Crystal & Space group & System & Method & Volume [Å³ per atom] & experimental value \\
\hline
lithium zinc phosphide & F-43m & +1.5% uniaxial strain along [110] & PBE & 16.0 & unstrained LiZnP (F-43m): volume = 16.08 Å³/atom (diffraction) \\
BiSb₃Se₂Te₄ & R3m & -1.5% biaxial strain in the (0001) plane & PET-OMat-S+D3(BJ) (machine-learned potential) & 30.1 & - \\
Sc₂PCl & Fmmm & at 3 GPa & r2SCAN & 19.4 & - \\
NaLiTi2O4 & C2/m & -2% biaxial strain in the (001) plane & PBEsol & 9.4 & - \\
TaSi₅C₂Ge₄ & Pm & - & PBEsol & 16.0 & - \\
Ni₂ZnTi & Fm-3m & - & PET-OMat-S (machine-learned potential) & 12.6 & - \\
MgZnHf₂O₆ & R3 & - & r2SCAN+rVV10 & 11.4 & - \\
Ga₂AlP₃ & P6₃mc & - & PBEsol & 20.2 & - \\
CrNbS₄ & Cmmm & -0.75% biaxial strain in the (001) plane & PBEsol & 18.1 & - \\
HfZrNb₂O₈ & Amm2 & -2% biaxial strain in the (001) plane & PBEsol & 10.3 & - \\
Mg₂Cd₂P₂BrCl & C2 & +0.5% uniaxial strain along [010] & PBE & 28.9 & - \\
InAlNSb & Cm & -2% biaxial strain in the (010) plane & PBEsol & 19.0 & - \\
HfTi3O8 & Cm & +2% biaxial strain in the (100) plane & PBEsol & 12.6 & - \\
ScInGeS & P3m1 & - & LDA & 23.3 & - \\
Ge₂BiSb₃Te₈ & Cm & -1.5% uniaxial strain along [010] & PBEsol & 29.2 & - \\
SiO2 & Imma & +1.6% biaxial strain in the (100) plane & PBE & 19.4 & unstrained SiO2 (P3221): volume = 12.54 Å³/atom (diffraction) \\
TiCrN2 & R-3m & at 6 GPa & MACE-MPA-0 (machine-learned potential) & 8.7 & - \\
WV3P4 & P-3m1 & - & PBEsol & 13.3 & - \\
PtNi5 & Pmmm & - & PBE & 11.8 & - \\
Mg4CdZnO6 & P-3m1 & -2% uniaxial strain along [11-20] & PBEsol & 9.9 & - \\
InGaAl₂N₄ & P-6m2 & at 8 GPa & r2SCAN+D3(BJ)-ATM+SOC & 11.0 & - \\
Li2MnCoP2 & P-4m2 & - & PBE & 13.5 & - \\
Zr₂SiGeTe₈ & Pmmm & - & PBEsol & 30.3 & - \\
Hf2PtCu & P4/mmm & - & PBE & 17.8 & - \\